First-principles data

1. ScAlIn2O6 (R3, no. 146), Zn dopant on an Al site (ZnAl), substitution level 1/4: PBEsol calculated largest energy gap near the Fermi level 2.510 eV, calculated HOMO-LUMO gap 0.000 eV
2. MoSeS (P-3m1, no. 164), neutral S interstitial (S_i), supercell of 36 atoms: HSE06@PBE calculated largest energy gap near the Fermi level 0.782 eV, calculated HOMO-LUMO gap 0.782 eV; vs experiment: MoSeS (Janus 1H monolayer, P3m1): optical gap = 1.75 eV (monolayer, 77 K, photoluminescence)
3. InAlO3 (P63/mmc, no. 194), neutral Al-site vacancy (VAl), supercell of 30 atoms: HSE03 calculated largest energy gap near the Fermi level 2.525 eV, calculated HOMO-LUMO gap 0.487 eV, net μ_spin per cell 3 Bohr magnetons, maximum spin magnetic moment on a single atom 0.632 Bohr magnetons
4. Mg3CdZn4O8 (Pm, no. 6), neutral Mg-site vacancy (VMg) (site 3 of 3), supercell of 32 atoms: r²SCAN calculated largest energy gap near the Fermi level 1.549 eV, calculated HOMO-LUMO gap 0.000 eV
5. ZrSiC2 (P63mc, no. 186): PBEsol calculated largest energy gap near the Fermi level 0.781 eV, calculated HOMO-LUMO gap 0.781 eV
6. ordered AlP0.5As0.5 (R3m, no. 160), neutral P on the Al site (PAl) (next to 3 As and 1 P), supercell of 64 atoms: HSE06+D4 calculated largest energy gap near the Fermi level 1.030 eV, calculated HOMO-LUMO gap 0.566 eV
7. In2Ga3AsN4 (P1), Be substituting for Ga (site 1 of 3), 1 in 9: PBEsol (remark: doubtful: the moment doesn't fit the electron count, so bands are partly filled on this k-mesh) calculated largest energy gap near the Fermi level 0.202 eV, calculated HOMO-LUMO gap 0.000 eV
8. CuPt-ordered GaP0.5As0.5 (R3m, no. 160): revPBE calculated largest energy gap near the Fermi level 0.500 eV, calculated HOMO-LUMO gap 0.500 eV; vs experiment: GaP0.5As0.5 (alloy, F-43m): band gap = 2.0 eV (300 K)
9. CaLaAlO4 (I4mm, no. 107), neutral Ca-site vacancy (VCa), supercell of 35 atoms: PBE+D3 calculated largest energy gap near the Fermi level 3.165 eV, calculated HOMO-LUMO gap 0.000 eV
10. YPb2TaO6 (Amm2, no. 38): PBE calculated largest energy gap near the Fermi level 2.841 eV, calculated HOMO-LUMO gap 2.841 eV
11. ordered Sc0.75Al0.25N (R-3m, no. 166), Pb dopant on a Sc site (PbSc) (site 1 of 2), substitution level 1/12: PBEsol calculated largest energy gap near the Fermi level 0.459 eV, calculated HOMO-LUMO gap 0.000 eV
12. Ga5AlN6 (R3, no. 146), Fe dopant on a Ga site (FeGa) (site 1 of 3), 20% Fe-doped: MS2 calculated largest energy gap near the Fermi level 1.256 eV, calculated HOMO-LUMO gap 1.256 eV
13. BaAgBi (P63/mmc, no. 194), Sr dopant on a Ba site (SrBa), substitution level 1/8: HSE06 calculated largest energy gap near the Fermi level 0.295 eV, calculated HOMO-LUMO gap 0.295 eV
14. 1T-HfSe2, Lu dopant on a Hf site (LuHf), substitution level 1/9: LAK calculated largest energy gap near the Fermi level 0.804 eV, calculated HOMO-LUMO gap 0.000 eV; vs experiment: undoped HfSe2 (P-3m1): band gap = 1.13 eV
15. Ba2HfZrO6 (P4/mmm, no. 123), N dopant on an O site (NO) (next to 1 Hf and 1 Zr), 16.7% N-doped: PBE calculated largest energy gap near the Fermi level 2.094 eV, calculated HOMO-LUMO gap 0.000 eV
16. ordered Zn0.5Cd0.5Se (P3m1, no. 156), Al dopant on a Zn site (AlZn) (site 1 of 2), substitution level 1/8: r²SCAN calculated largest energy gap near the Fermi level 1.048 eV, calculated HOMO-LUMO gap 0.000 eV; vs experiment: undoped Zn0.5Cd0.5Se (alloy, F-43m): band gap = 2.1 eV (experimental value quoted from Adachi's 2009 compilation)
17. wurtzite ZnSe (P63mc, no. 186): HSE06 calculated largest energy gap near the Fermi level 2.554 eV, calculated HOMO-LUMO gap 2.554 eV; vs experiment: band gap = 2.83 eV (wurtzite)
18. Na2Mg2SbAs (Pmma), Te substituting for Sb, 1 in 4: HSE06+D3(BJ) calculated largest energy gap near the Fermi level 1.613 eV, calculated HOMO-LUMO gap 0.000 eV
19. ordered InP0.75As0.25 (R3m, no. 160), neutral In-site vacancy (VIn) (site 3 of 4), biaxially strained by +1% in the (0001) plane ({111} in cubic notation), cell of 32 atoms: vdW-DF-C09 calculated largest energy gap near the Fermi level 0.353 eV, calculated HOMO-LUMO gap 0.000 eV
20. CdHgSSe (Pmm2, no. 25), neutral Se-site vacancy (VSe), supercell of 32 atoms: HSE03 calculated largest energy gap near the Fermi level 1.403 eV, calculated HOMO-LUMO gap 1.403 eV